K2Mn2AsP (space group P4mm, #99) by HSE06 → theoretical energy gap 1.86 eV
Ge2TeI2 (space group P-3m1, #164) by an optimally tuned hybrid with spin-orbit coupling → theoretical energy gap 1.42 eV
CaSn2N2 (space group P-3m1, #164) by HSE06 → theoretical energy gap 2.03 eV
KBaNbO4 (space group Pnma, #62) by DD-r2SCANH with spin-orbit coupling → theoretical energy gap 7.40 eV
aphthitalite (K3Na(SO4)2) by HSE06 → theoretical energy gap 7.26 eV
SrHF (space group P-62m, #189) by HSE06 → theoretical energy gap 4.92 eV
Tl2PbMo2O8 (space group R-3m, #166) by HSE06 → theoretical energy gap 4.17 eV
NaLiO2 (space group P63/mmc) by HSE06 → theoretical energy gap 3.71 eV
GaPO3 (space group P2_1, #4) by r2SCAN → theoretical energy gap 1.47 eV
Mg3SbCl3 (space group Pm-3m, #221) by HSE06 → theoretical energy gap 2.56 eV
Ti2O3F (space group C2/m) by r2SCAN+rVV10 → theoretical energy gap 0.00 eV
AgSbTe2 (space group R-3m) by HSE06 → theoretical energy gap 0.00 eV; vs measured: AgSbTe2 (alloy, Fm-3m): band gap = 0.38 eV (infrared diffuse reflectance edge)